Computed values

[PET-OMat-S (machine-learned potential)] elpasolite Cs2NaLaCl6 (Fm-3m): atomic volume = 34.8 Å3/atom
[GGA-PBEsol] lithium nickel oxide LiNiO2 (P4/mmm) (remark: doubtful): atomic volume = 7.8 Å3/atom
[HSE] indium iodide InI, 2D sheet: calculated lowest direct bandgap = 2.791 eV
[GGA-PBEsol] tin oxide SnO2 (P3_121) (remark: without LO-TO splitting): maximum zone-center phonon frequency (no LO-TO splitting) = 752 1/cm; vs lab value: SnO2 (rutile, P42/mnm): highest zone-centre phonon = 776 cm⁻¹ (single crystal, B2g, Raman)
[LDA] FeCoPtNi intermetallic (Pmmm), +2% uniaxial strain along [010]: electronic density of states near the Fermi level (within about 0.2 eV) = 0.741 states/eV per atom, average vF = 3.424 10⁵ m/s, spin polarisation in the vicinity of the Fermi level = -34.69 %, largest atomic spin magnetic moment = 2.822 Bohr magnetons, strain energy per atom = 2.343 meV atom⁻¹, longitudinal stress in uniaxial tension (+) or compression (−) = 3.557 GPa
[LDA] ordered Ga0.5Al0.5P0.75As0.25 (Amm2), +2.4% uniaxial strain along [010]: strain energy per atom = 4.677 meV atom⁻¹, longitudinal stress in uniaxial tension (+) or compression (−) = 3.020 GPa
[PET-MAD-S 1.6 (machine-learned potential)] InGaNAs (R3m), +2.4% biaxial strain in the (0001) plane: atomic volume = 19.6 Å3/atom
[GGA-PBE] C, 2D sheet, +1.6% biaxial strain in its plane (remark: doubtful): electron work function = 4.39 eV
[GGA-PBEsol] alpha-Si3N4, +0.5% uniaxial strain along [1-100]: electron band mass = 0.69 m_0; vs lab value: Si3N4 (amorphous): electron mass = 0.5 m_e (film, approximate value)
[PBE+D3] cadmium zinc sulfide CdZn5S6 (P3m1), +3% biaxial strain in the (0001) plane, other dimensions held: calculated lowest direct bandgap = 1.660 eV
[LDA] yttrium scandium aluminum nitride YSc2AlN4 (P2/m): unit-cell parameter a = 5.464 Å, lattice constant b = 3.157 Å, lattice constant c = 5.501 Å, volumetric mass density = 4.872 g/cm3, average nearest-neighbour interatomic distance = 2.196 Å, lattice parameter β (conventional cell) = 109.9 °
[r²SCAN+rVV10] BiSb3S6, 2D sheet, on the lattice of BiSb3Se6: calculated lowest direct bandgap = 1.264 eV
[PBEsol+D3(BJ)] ordered In0.5Ga0.5S0.5Se0.5 (P-6m2): electron band mass = 0.10 m_0
[GGA-PBE] Y2Sc2AlN5 (I4/mmm): atomic volume = 12.5 Å3/atom
[SevenNet-0+D3(BJ) (machine-learned potential)] orthorhombic tridymite (SiO2) (C222_1), +3% uniaxial strain along [010]: strain energy per atom = 3.102 meV atom⁻¹, longitudinal stress in uniaxial tension (+) or compression (−) = 2.328 GPa
[MACE-MPA-0 (machine-learned potential)] AlInMnNi intermetallic (P4/mmm), +3% biaxial strain in the (001) plane, other dimensions held: strain energy per atom = 16.23 meV atom⁻¹, ⟨σ∥⟩ (tension positive) = 5.472 GPa
[PET-OMat-S (machine-learned potential)] tantalum aluminum carbide Ta2Al3C4 (P6_3/mmc): atomic volume = 11.3 Å3/atom
[GGA-PBE] MnFePtNi intermetallic (Pmm2), -0.5% biaxial strain in the (001) plane: atomic volume = 13.1 Å3/atom
[GW (G0W0@PBE)] wurtzite GaAs (P6_3mc): calculated bandgap = 0.92 eV; vs lab value: GaAs (zincblende, F-43m): band gap = 1.43 eV
[HSE06@PBE] Pt3GeO4 (Cm) (remark: doubtful: the step to a band edge, which was taken from another method's bands, may not hold here): calculated bandgap = 0.57 eV
[PBE+D3(BJ)] AgGaSSe (Amm2): calculated bandgap = 0.00 eV; vs lab value: AgGaSSe (alloy, I-42d): band gap = 2.33 eV (nanostructure, UV-vis absorption edge extrapolation)
[GGA-PBEsol] Ge2BiSbTe5 (P1): calculated bandgap = 0.00 eV
[MACE-MPA-0 (machine-learned potential)] barium gallium tin hydride BaGaSnH (P3m1): softest optical mode frequency at q = 0 (negative if unstable) = 86.72 1/cm
[GGA-PBEsol] PdNi3Sn4 intermetallic (Pm), +3% biaxial strain in the (100) plane, other dimensions held: electronic density of states near the Fermi level (within about 0.2 eV) = 0.334 states/eV per atom, ⟨σ∥⟩ (tension positive) = 5.750 GPa
[MACE-MPA-0+D3(BJ) (machine-learned potential)] SnGe2SiO8 (P3m1) (remark: without LO-TO splitting): maximum zone-center phonon frequency (no LO-TO splitting) = 1106 1/cm
[GGA-PBEsol] MoMnB2 (I41md) (remark: doubtful: it includes the strain energy of another functional's geometry): formation energy = -0.54 eV per atom
[PET-MAD-S 1.6 (machine-learned potential)] ordered Ta0.25Nb0.75C (C2/m), at 4.5 GPa: atomic volume = 11.1 Å3/atom
[r²SCAN] sodium bismuth arsenide Na6BiAs (P4/mmm): atomic volume = 24.7 Å3/atom
[GFN1-xTB (tight binding)] Si2CGe (P3m1), -2.25% uniaxial strain along [0001], other dimensions held: electronic density of states near the Fermi level (within about 0.4 eV) = 0.091 states/eV per atom, strain energy per atom = 7.102 meV atom⁻¹, longitudinal stress in uniaxial tension (+) or compression (−) = -6.332 GPa
[PET-OMat-S (machine-learned potential)] HfRuPdSi2 (I-4m2): c44 = 73.88 GPa, ν (Hill average) = 0.299, longitudinal wave velocity of the polycrystalline aggregate = 5.565 km s⁻¹, shear sound speed (polycrystalline) = 2.978 km s⁻¹, θD^el = 396.6 K
[GGA-PBEsol] HfGeTiSiO8 (I-4m2): calculated lowest direct bandgap = 1.089 eV
[MACE-MPA-0 (machine-learned potential)] Ag2BeSiO4 (Pc): atomic volume = 11.6 Å3/atom